Task: estimate the PBE+U result for Cr2V8O15F5 (space group Amm2).
Answer: net magnetization 0.57 Bohr magnetons per atom

Task: estimate the WC result for Mn2SiTeO7 (space group Cm) ((001) biaxial strain, ε = -2.4%).
Answer: net magnetization 0.73 Bohr magnetons per atom

Q: What does PBE+U give for MnIn2O5 (space group Cmc2_1)?
A: The net magnetization is 0.38 Bohr magnetons per atom.

Q: What does PBE+D3(BJ) give for NiBrI (space group R3m)?
A: The net magnetization is 0.00 Bohr magnetons per atom.

Task: estimate the RPBE result for Co2Cu (space group P4/mmm).
Answer: net magnetization 1.22 Bohr magnetons per atom

Q: What does PBE+U give for FeOCl (space group P2/c) (under uniaxial strain of +1% in the [100] direction)?
A: The net magnetization is 0.00 Bohr magnetons per atom.

Q: What does DFT (LDA) give for Pd2Co5Ni (space group P3m1) ((0001) biaxial strain, ε = +3%)?
A: The net magnetization is 1.13 Bohr magnetons per atom.

Task: estimate the PBE+U result for Mn2OF5 (space group Pc).
Answer: net magnetization 0.88 Bohr magnetons per atom

Task: estimate the WC result for AlRuLa2O6 (space group P4/mmm).
Answer: net magnetization 0.07 Bohr magnetons per atom

In experiments on Fe0.5Pd0.5 (alloy, Fm-3m), the saturation moment per atom is 1.604 μB.
Task: estimate the DFT-PBE result for FePd (space group R-3m) (spins alternating (0001) planes).
Answer: net magnetization 0.00 Bohr magnetons per atom

Task: estimate the DFT-PBEsol result for ScBi2FeO6 (space group R3) (+1.2% uniaxial strain along [0001]).
Answer: net magnetization 0.50 Bohr magnetons per atom

Task: estimate the revPBE result for MnCo2Fe3 (space group P-3m1) ((0001) biaxial strain, ε = +0.5%).
Answer: net magnetization 2.14 Bohr magnetons per atom

Q: What does r2SCAN+rVV10 give for VTi2HfO8 (space group P2/m)?
A: The net magnetization is 0.08 Bohr magnetons per atom.

Task: estimate the DFT-PBE result for VPt3Se8 (space group P2/m).
Answer: net magnetization 0.13 Bohr magnetons per atom

Task: estimate the DFT (LDA) result for Bi2NiFe (space group Cmmm) (under uniaxial strain of +2.4% in the [100] direction).
Answer: net magnetization 0.61 Bohr magnetons per atom

Task: estimate the DFT-r2SCAN result for CrCu2Ca2O5 (space group Cmmm).
Answer: net magnetization 0.00 Bohr magnetons per atom

Experimentally, Fe (Im-3m) has a saturation moment per atom of 2.221 μB (extrapolated to 0 K).
Task: estimate the DFT-PBE result for ferrite (Fe).
Answer: net magnetization 2.25 Bohr magnetons per atom

Task: estimate the DFT (LDA) result for CrPCl (space group P-6m2).
Answer: net magnetization 0.68 Bohr magnetons per atom

Q: What does DFT-PBE give for CuNi (space group Pmmn) ((001) biaxial strain, ε = -0.75%)?
A: The net magnetization is 0.14 Bohr magnetons per atom.

Q: What does DFT (LDA) give for CoRuB (space group Fmmm)?
A: The net magnetization is 0.43 Bohr magnetons per atom.

Q: What does DFT-PBEsol give for VCrLa2O6 (space group R-3) (remark: not the ground state)?
A: The net magnetization is 0.50 Bohr magnetons per atom.

When LaFeO3 (orthorhombic perovskite, Pnma) is measured, the saturation moment per atom is 0.0088 μB (single crystal, in a saturating field, weak ferromagnetic moment of canted antiferromagnet).
Q: What does optB86b-vdW give for LaFeO3 (space group Pm-3m)?
A: The net magnetization is 0.51 Bohr magnetons per atom.

Measurements on VFeO3 (phase not stated) find a saturation moment per atom of 0.03 μB (4.2 K, at 11 kG, weak net moment, vibrating coil magnetometer).
Q: What does DFT-PBEsol give for VFeO3 (space group R3c)?
A: The net magnetization is 0.60 Bohr magnetons per atom.

Task: estimate the DFT (LDA) result for TaFeBa2O6 (space group P4/mmm) (remark: not the ground state).
Answer: net magnetization 0.39 Bohr magnetons per atom

Q: What does LAK give for NbRuBa2O6 (space group P4/mmm) (under uniaxial strain of +2% in the [110] direction)?
A: The net magnetization is 0.11 Bohr magnetons per atom.

Q: What does DFT-PBE give for NbCrCSi (space group R3m) ((0001) biaxial strain, ε = +2%)?
A: The net magnetization is 0.43 Bohr magnetons per atom.

Q: What does WC give for a 2D sheet of VHf2Se6 (under an in-plane biaxial strain of +0.5%)?
A: The net magnetization is 0.13 Bohr magnetons per atom.

Measurements on unstrained Co (P63/mmc) find a saturation moment per atom of 1.71 μB (298 K).
Task: estimate the DFT (LDA) result for α-Co (space group P6_3/mmc) (+2% [0001] uniaxial strain, lateral dimensions fixed).
Answer: net magnetization 1.54 Bohr magnetons per atom

Q: What does AM05 give for CrN (space group P6_3/mmc) (in the MoN lattice)?
A: The net magnetization is 0.24 Bohr magnetons per atom.

Q: What does DFT-PBE give for MgFeCo2 (space group Fm-3m)?
A: The net magnetization is 1.20 Bohr magnetons per atom.

Task: estimate the PBE+D3(BJ) result for VMoS3Te (space group P3m1) ((0001) biaxial strain, ε = +2.4%).
Answer: net magnetization 0.11 Bohr magnetons per atom

Task: estimate the DFT-PBE result for A15 AlV3 (moments aligned ferromagnetically).
Answer: net magnetization 0.23 Bohr magnetons per atom